Q: What does HSE06@PBE give for Al2Mg3S6 [R3, rhombohedral]?
A: The calculated bandgap is 4.1 eV.

Q: What does DFT-PBEsol give for LaH2F [P6/mmm, hexagonal]?
A: The elastic tensor component C33 is 239.6 GPa and the elastic tensor component C44 is 4.00 GPa.

Q: What does HSE06@PBE give for Mo2BiCsO8 [P-3m1, trigonal]?
A: The calculated E_g^dir is 4.907 eV.

Task: estimate the PBEsol0 result for CdHgCl4 [C2/m].
Answer: calculated bandgap 3.9 eV

Task: estimate the PBE+D3(BJ) result for NiTa2S5 [Cmcm, orthorhombic] (-0.5% biaxial strain in the (010) plane).
Answer: V/N 19 Å³ per atom

Task: estimate the SCAN result for Cd4SSe2Te [P3m1, trigonal] (P3m1 order with 10% unlike pairs).
Answer: calculated bandgap 0.2 eV

Task: estimate the rSCAN result for NbTaP2 [P-6m2, hexagonal].
Answer: electronic DOS in a window of about ±0.2 eV centered on the Fermi energy 0.162 states/eV per atom and average electron speed at the Fermi level 3.623 10⁵ m/s

Task: estimate the DFT (LDA) result for ZnPbNCl [P3m1, trigonal].
Answer: hole effective mass (harmonic mean over directions) 1.135 m0

Task: estimate the DFT (LDA) result for Y6AlGaN8 [C2/m].
Answer: ΔE_f -1.7 eV atom⁻¹

Q: What does DFT-HSE06 give for ScNa3F6 [P21/c, monoclinic]?
A: The calculated E_g^dir is 9.359 eV.

Task: estimate the MACE-MPA-0 (machine-learned potential) result for Cr2NiO4 [Fd-3m, cubic] (+1.5% biaxial strain in the (001) plane).
Answer: V/N 11 Å³ per atom
Experiment gives unstrained Cr2NiO4 (Fd-3m) a volume of 10.24 Å³/atom (302 K, diffraction).

Task: estimate the HSE03 result for Cd2Cu3Co3N2 [P-4m2, tetragonal] (+0.8% biaxial strain in the (001) plane).
Answer: total magnetic moment per atom 0.5 μ_B/atom

Q: What does PET-OMAD-S (machine-learned potential) give for B1 LaP?
A: The ΔE_f is -1.4 eV atom⁻¹.
Experiment gives LaP (Fm-3m) a formation enthalpy of -72.2 kcal/mol (NaCl type).

Q: What does GFN1-xTB (tight binding) give for 21R-SiC (-0.75% uniaxial strain along [1-100])?
A: The hole effective mass (harmonic mean over directions) is 0.934 m0.
Experiment gives unstrained SiC (phase not stated) a hole mass of 1 m_e (mean value).

Task: estimate the HSE06@PBE result for a sheet of AlNbAs2Br2 (-0.8% biaxial strain in its plane).
Answer: calculated bandgap 1.0 eV

Task: estimate the DFT-PBE result for ZnPbSe2 [R-3m, rhombohedral].
Answer: length of lattice vector a 4.067 angstrom, lattice parameter c 20.35 angstrom, crystal density 7.355 g/cm3 and mean nearest-neighbour distance 2.822 angstrom

Q: What does DFT-PBEsol give for Al4YTb [P6/mmm, hexagonal] (-1.2% biaxial strain in the (11-20) plane)?
A: The ε_zz (z normal to the (11-20) plane) is 0.604 %.

Task: estimate the HSE06@PBE result for Zr3HfO8 [Pmm2, orthorhombic] (+1.6% biaxial strain in the (100) plane, other dimensions held).
Answer: calculated bandgap 6.1 eV

Q: What does EAM (force field) give for NiFe2 [P-3m1, trigonal]?
A: The total energy with respect to the Cmme structure is 55.56 meV/atom.

Q: What does DFT-r2SCAN give for siderite (FeCO3) [R-3c, rhombohedral] (spins alternating (0001) planes) (remark: doubtful: it includes the strain energy of another functional's geometry)?
A: The E − E_FM (reference started ferromagnetic) is 40.39 meV per Fe atom.

Task: estimate the DFT (LDA) result for MoNbSe3Te [P3m1, trigonal] (+1.6% biaxial strain in the (0001) plane, other dimensions held).
Answer: electronic DOS in a window of about ±0.2 eV centered on the Fermi energy 0.594 states/eV per atom, E_strain 6.200 meV/atom and average in-plane normal stress (+ tensile, − compressive) 2.933 GPa

Task: estimate the DFT-r2SCAN result for Zr2SnSr3O9 [Cmmm, orthorhombic] (at 12 GPa).
Answer: length of lattice vector a 5.702 angstrom, length of lattice vector b 17.11 angstrom, lattice parameter c 4.048 angstrom, crystal density 5.955 g/cm3, mean nearest-neighbour distance 2.172 angstrom and average nearest-neighbor distance at the 12-coordinate Sr site 2.855 angstrom

Q: What does MACE-MPA-0 (machine-learned potential) give for RuNi [P4/mmm, tetragonal]?
A: The lowest optical phonon frequency at Γ (imaginary shown as negative) is 157.2 cm-1.

Q: What does DFT (LDA) give for In2PI [P3m1, trigonal] (at 4.5 GPa)?
A: The V/N is 25 Å³ per atom.